1. cubic CdLiP in F-43m, with the lattice vectors of LiZnP: r2SCAN+rVV10 harmonic average of the effective mass of holes over crystal directions 0.230 m0
2. orthorhombic HgTe4Zn3 in Amm2, -3% [010] uniaxial strain: LDA harmonic average of the effective mass of holes over crystal directions 0.152 m0, strain-induced change in total energy 5.295 meV/atom, uniaxial tensile stress (negative in compression) -1.965 GPa
3. cubic AsF6KRb2 in Fm-3m, with the lattice vectors of Rb2KInF6: AM05 harmonic average of the effective mass of holes over crystal directions 2.059 m0
4. tetragonal KO6Sn2Y in I-42m: LDA harmonic average of the effective mass of holes over crystal directions 1.098 m0
5. trigonal GeSc4Te7 in P-3m1, under biaxial strain of +1.6% in the (0001) plane, other dimensions fixed: rev-vdW-DF2 harmonic average of the effective mass of holes over crystal directions 0.461 m0, strain-induced change in total energy 3.799 meV/atom, avg. in-plane stress (+ = tension) 1.373 GPa
6. rhombohedral Bi2Sb2Se3Te3 in R3m, under biaxial strain of -1% in the (0001) plane: PBE+D4 (remark: doubtful: the gap is so narrow that the bands may be inverted) harmonic average of the effective mass of holes over crystal directions 0.124 m0
7. Mg2Zn3O5 in R3m: r2SCAN harmonic average of the effective mass of holes over crystal directions 0.928 m0
8. Cs2SBr3I3 in R3m: PBEsol harmonic average of the effective mass of holes over crystal directions 0.901 m0
9. rhombohedral Al2GaIn4P7 in R3m: PBE harmonic average of the effective mass of holes over crystal directions 0.241 m0
10. monoclinic GeOP2Si in P2_1: LAK harmonic average of the effective mass of holes over crystal directions 0.819 m0
11. monoclinic CdSeTe2Zn2 in Cm: r2SCAN+rVV10 harmonic average of the effective mass of holes over crystal directions 0.237 m0
12. monoclinic Ge2O3 in P2_1/c: PBEsol harmonic average of the effective mass of holes over crystal directions 2.013 m0
13. Rb4Br3Cl in Im-3m: LDA harmonic average of the effective mass of holes over crystal directions 1.028 m0
14. orthorhombic GeS in Pnma, -1% uniaxial strain along [001]: GLLB-SC (remark: doubtful: the k-points may have missed a band edge, or a crossing of bands) harmonic average of the effective mass of holes over crystal directions 0.564 m0 [experimental value: unstrained GeS (orthorhombic layered, Pnma): hole mass = 2.44 m_e (along c, 77 K, ARPES)]
15. HgBe2S3 in P63mc: PBE harmonic average of the effective mass of holes over crystal directions 0.583 m0, Voigt–Reuss–Hill shear modulus 37.90 GPa, isotropic Young's modulus in the Voigt–Reuss–Hill (VRH) scheme 96.64 GPa, single-crystal elastic constant C11 109.4 GPa, single-crystal elastic constant C12 43.26 GPa
16. monoclinic AlIn3N4 in Cm, under biaxial strain of +0.75% in the (001) plane: PBEsol harmonic average of the effective mass of holes over crystal directions 0.182 m0, strain-induced change in total energy 1.114 meV/atom, avg. in-plane stress (+ = tension) 1.717 GPa
17. HfZrO4 in P21/m, -2% biaxial strain in the (001) plane: PBEsol (remark: doubtful) harmonic average of the effective mass of holes over crystal directions 1.380 m0
18. monoclinic O5SnW in Cc, pressure: 6 GPa: MS2 (remark: doubtful) harmonic average of the effective mass of holes over crystal directions 7.151 m0
19. Hf2ZrTiO8 in R3m, at 8 GPa: r2SCAN harmonic average of the effective mass of holes over crystal directions 0.744 m0
20. monoclinic C2SiZr in Cm, pressure: 3 GPa: PBE (remark: doubtful: the gap is so narrow that the bands may be inverted) harmonic average of the effective mass of holes over crystal directions 1.678 m0
21. monoclinic Pb6S5Se in C2/m: PBE (remark: doubtful) harmonic average of the effective mass of holes over crystal directions 0.145 m0
22. tetragonal HgS5Zn4 in I-4m2: PBEsol harmonic average of the effective mass of holes over crystal directions 0.294 m0
23. tetragonal BiK2Mg2Sb in P4mm: PBE (remark: doubtful) harmonic average of the effective mass of holes over crystal directions 0.234 m0
24. hexagonal CdSe2Zn in P6_3mc, under biaxial strain of +3% in the (0001) plane: vdW-DF-C09 harmonic average of the effective mass of holes over crystal directions 0.230 m0
25. orthorhombic Ge2SSe in Pmn2_1, under biaxial strain of +2.4% in the (010) plane: TASK (remark: doubtful) harmonic average of the effective mass of holes over crystal directions 0.943 m0
26. GeSi11 in P-4m2: GFN1-xTB (tight binding) harmonic average of the effective mass of holes over crystal directions 0.290 m0
27. cubic FH3Na4 in Pm-3m, -1% [110] uniaxial strain: rev-vdW-DF2 (remark: doubtful) harmonic average of the effective mass of holes over crystal directions 1.488 m0
28. monoclinic MoO6W in P2_1: optB88-vdW (remark: doubtful) harmonic average of the effective mass of holes over crystal directions 1.755 m0
29. tetragonal CrO4Ta in I4_1md, under biaxial strain of +0.8% in the (110) plane: PBEsol harmonic average of the effective mass of holes over crystal directions 1.843 m0, maximum atom-resolved spin moment 2.751 Bohr magnetons, strain-induced change in total energy 1.122 meV/atom, avg. in-plane stress (+ = tension) 2.279 GPa
30. monoclinic C3Si2Sn in Cm: PBE harmonic average of the effective mass of holes over crystal directions 0.449 m0, Voigt–Reuss–Hill shear modulus 132.3 GPa, isotropic Young's modulus in the Voigt–Reuss–Hill (VRH) scheme 317.1 GPa
31. MgCaO2 in R-3m: WC harmonic average of the effective mass of holes over crystal directions 0.877 m0
32. tetragonal O6Pb2SnZr in P4mm: RPBE harmonic average of the effective mass of holes over crystal directions 1.051 m0